DFT results

Formula  Symmetry  Case  Method  Remark  Result  expt.
C4H15B11Br6Ge  P-1  -  PBEsol+D3(BJ)  -  mean electron mass 1.07 m_e  -
Zr3TiAs4  P3m1  -  PET-OMAD-S (machine-learned potential)  -  shear modulus (Hill average) 64.03 GPa; Young's modulus (Hill average) 163.4 GPa; elastic constant C11 168.9 GPa; elastic constant C12 82.09 GPa; elastic constant C13 101.2 GPa; elastic constant C33 194.3 GPa  -
chalcopyrite MgSiAs2  -  -  HLE17  -  onset of strong absorption (10 per μm) 2.615 eV; reflectance at 589 nm 29.54 %; refractive index at 589 nm 3.380; extinction coefficient at 589 nm 0.070; refractive index at 193 nm 1.708; extinction coefficient at 193 nm 2.393  -
ordered Hf0.5Zr0.5SnS4  C2/m  (001) plane strained biaxially by -2.4%  DFT (r2SCAN)  -  hole mass (harmonic mean over directions) 0.663 m_e; energy relative to the unstrained cell 9.654 meV/atom; mean in-plane stress, positive in tension -2.779 GPa  -
RuCo2CuAl4  I4/mmm  (001) plane strained biaxially by +1.5%  DFT (PBEsol)  -  density of states within about 0.2 eV of the Fermi level 0.485 states/eV per atom; energy relative to the unstrained cell 3.620 meV/atom; mean in-plane stress, positive in tension 2.843 GPa  -
SnBr2  P-3m1  -  DFT (LDA)  -  elastic constant C33 22.76 GPa; elastic constant C44 8.52 GPa; Poisson's ratio (Hill average) 0.305  -
Rh2Pt2Ni3Al7  P4/mmm  -  DFT (PBEsol)  -  density of states within about 0.4 eV of the Fermi level 0.369 states/eV per atom; shear modulus (Hill average) 66.42 GPa; Young's modulus (Hill average) 178.7 GPa; elastic constant C11 251.9 GPa; elastic constant C12 145.7 GPa; elastic constant C13 179.2 GPa  -
BaGe7P12  R-3  (0001) plane strained biaxially by -1%  MACE-MPA-0 (machine-learned potential)  -  energy relative to the unstrained cell 1.559 meV/atom; mean in-plane stress, positive in tension -1.181 GPa  -
MgGa2Se2S2  C2  lattice fixed to that of MgAl2Se2S2  DFT (LDA)  -  mean electron mass 0.16 m_e  -
Se  Pnnm  -  r2SCAN+D3(BJ)  doubtful  hole mass (harmonic mean over directions) 1.517 m_e  Se (trigonal, P3121): hole mass 1.4 m_e (density-of-states)
KCoF3  P4/mmm  -  DFT (PBEsol)  doubtful: it relaxed to a cell whose proportions differ from the given one's by over 8%  density of states within about 0.4 eV of the Fermi level 0.682 states/eV per atom; largest spin moment on one atom 2.517 μB  ordered moment 3.33 μB (powder, for Co, neutron diffraction)
Au2NbSe  R-3m  -  hybrid DFT (HSE06)  without LO-TO splitting  top optical phonon 168 cm-1  -